{"compound": "tetragonal WO3", "space_group": "P4/nmm", "system": "ε_biax = -2% in the (110) plane", "method": "SevenNet-l3i5 (machine-learned potential)", "volume [Å³/atom]": 14, "observed": "unstrained WO3 (P4/nmm): volume = 13.83 Å³/atom (diffraction)"}
{"compound": "otavite (CdCO3)", "space_group": "R-3c", "system": "ε_biax = -2.4% in the (10-10) plane", "method": "GGA-PBE", "remark": "without LO-TO splitting", "highest zone-center phonon frequency [cm-1]": 1370, "observed": "unstrained CdCO3 (R-3c): highest zone-centre phonon = 1393 cm⁻¹ (powder, Raman at ambient conditions)"}
{"compound": "molybdenum sulfide (MoS2)", "system": "2D slab", "method": "r2SCAN+rVV10+SOC", "electron affinity [eV]": 4.4}
{"compound": "orthorhombic hafnium vanadium silicide (HfV3Si8)", "space_group": "Amm2", "system": "+0.75% strain applied along the [001] axis", "method": "rSCAN", "volume [Å³/atom]": 14}
{"compound": "trigonal copper iron selenide (CuFeSe2)", "space_group": "P3m1", "method": "GGA-PBEsol", "net magnetic moment [μB/atom]": 0.9}
{"compound": "hexagonal MoSSe", "space_group": "P-6m2", "system": "ε_biax = +2.4% in the (0001) plane", "method": "GFN1-xTB (tight binding)", "remark": "doubtful: it relaxed to a cell whose proportions differ from the given one's by over 8%", "mean electron effective mass [m_e]": 0.80}
{"compound": "orthorhombic tungsten molybdenum oxide (W2MoO9)", "space_group": "Cmmm", "system": "under +0.75% shear between [100] and [010]", "method": "MACE-MPA-0 (machine-learned potential)", "energy relative to the unstrained cell [meV/atom]": 0.598, "shear stress [GPa]": 1.776}
{"compound": "rhombohedral ordered Cd0.5Zn0.5Se0.5Te0.5", "space_group": "R3m", "method": "Stillinger-Weber (force field)", "remark": "without LO-TO splitting", "highest zone-center phonon frequency [cm-1]": 297}
{"compound": "hexagonal ordered Ta0.5Nb0.5N", "space_group": "P-6m2", "method": "PET-OMAD-S (machine-learned potential)", "shear modulus (Hill average) [GPa]": 180.3, "Young's modulus (Hill average) [GPa]": 451.9, "elastic constant C11 [GPa]": 528.1, "elastic constant C12 [GPa]": 201.8, "elastic constant C13 [GPa]": 187.4, "elastic constant C33 [GPa]": 538.7}
{"compound": "trigonal Sc2Ge2Te5", "space_group": "P-3m1", "system": "P = 6 GPa", "method": "PBEsol0", "calculated band gap [eV]": 1.1}
{"compound": "TiTaGe2", "space_group": "Pmm2", "method": "PET-OMAD-S (machine-learned potential)", "bulk modulus [GPa]": 149}
{"compound": "B2 AlRu", "system": "+1.6% strain applied along the [001] axis", "method": "PET-MAD-S 1.6 (machine-learned potential)", "remark": "without LO-TO splitting", "highest zone-center phonon frequency [cm-1]": 318}
{"compound": "GeSSe", "system": "2D slab", "method": "optB88-vdW", "remark": "doubtful", "ionization energy [eV]": 6.1}
{"compound": "rhombohedral ZnCaSeTe", "space_group": "R3m", "method": "GGA-PBEsol", "mean electron effective mass [m_e]": 0.13}
{"compound": "Cr3InN", "space_group": "Pm-3m", "method": "GGA-PBEsol", "volume [Å³/atom]": 12}
{"compound": "TaVCo6", "space_group": "P-6m2", "system": "at 4 GPa", "method": "AM05", "density of states within about 0.2 eV of the Fermi level [states/eV per atom]": 0.935}
{"compound": "orthorhombic Cs2TeSe2", "space_group": "Cmc21", "system": "+0.8% strain applied along the [010] axis", "method": "GGA-PBE", "mean electron effective mass [m_e]": 0.54}
{"compound": "tetragonal strontium lead tin selenide (SrPbSn2Se6)", "space_group": "P4/mmm", "method": "PET-OMat-S (machine-learned potential)", "formation energy [eV/atom]": -0.4}
{"compound": "tetragonal ordered Mn3Sn0.5Ge0.5C", "space_group": "P4/mmm", "method": "PW91", "largest spin moment on one atom [μB]": 1.232}
{"compound": "half-Heusler BiNiY", "system": "ε_biax = -1.5% in the (001) plane", "method": "GGA-PBEsol", "lowest optical phonon at the zone centre (negative if imaginary) [cm⁻¹]": 151.2}
{"compound": "orthorhombic intermetallic PtAu", "space_group": "Imma", "method": "RPBE", "density of states within about 0.4 eV of the Fermi level [states/eV per atom]": 0.742}
{"compound": "Ru2CoSn", "space_group": "Fm-3m", "method": "GGA-PBEsol", "net magnetic moment [μB/atom]": 0.7}
{"compound": "W2TeO9", "space_group": "Cmmm", "system": "-3.6% uniaxial strain along [100], other dimensions held", "method": "HSE06@PBE", "calculated band gap [eV]": 2.3}
{"compound": "Heusler InNi2Mg", "method": "GGA-PBE", "density [g/cm³]": 7.180, "mean distance to the nearest neighbour [Å]": 2.681, "lattice constant a [Å]": 6.191, "mean distance from the Ni site to its 8 nearest neighbours [Å]": 2.681, "observed": "a = 6.167 Å (Cu2MnAl type)"}
{"compound": "hexagonal FeSbS2Te2", "space_group": "P-6m2", "method": "GGA-PBE", "density of states within about 0.2 eV of the Fermi level [states/eV per atom]": 0.637, "spin polarisation near the Fermi level [%]": -11.90, "largest spin moment on one atom [μB]": 1.401}
{"compound": "LiAsF6", "space_group": "R-3", "system": "-3% uniaxial strain along [11-20]", "method": "LDA", "volume [Å³/atom]": 10}
{"compound": "orthorhombic intermetallic CaZrCo5Ni5", "space_group": "Cmm2", "method": "LDA", "volume [Å³/atom]": 12}
{"compound": "orthorhombic intermetallic WNb3", "space_group": "Pmma", "method": "GGA-PBEsol", "lowest optical phonon at the zone centre (negative if imaginary) [cm⁻¹]": 85.06}
{"compound": "monoclinic yttrium scandium nitride (Y3Sc4N7)", "space_group": "C2/m", "system": "ε_biax = -1.2% in the (001) plane", "method": "GGA-PBE", "volume [Å³/atom]": 13}
{"compound": "YVCoAu", "space_group": "Amm2", "system": "at 10 GPa", "method": "GGA-PBE", "density of states within about 0.2 eV of the Fermi level [states/eV per atom]": 0.713, "mean Fermi velocity [10⁵ m/s]": 2.180}
{"compound": "AlB3N3Sb", "space_group": "P3m1", "method": "PBE+D3(BJ)", "density [g/cm³]": 4.830, "mean distance to the nearest neighbour [Å]": 1.759, "lattice constant a [Å]": 2.691, "lattice constant c [Å]": 12.24, "mean distance from the Sb site to its first shell of neighbours [Å]": 2.393}
{"compound": "triclinic ordered Na0.5Li0.5V2O4", "space_group": "P-1", "method": "PBE+U", "net magnetic moment [μB/atom]": 0.4}